DFT results

TPSS run on fcc Ni, -0.75% uniaxial strain along [111] finished: volume = 10 Å³/atom; vs experiment: unstrained Ni (Fm-3m): volume 10.94 Å³/atom (293 K, diffraction)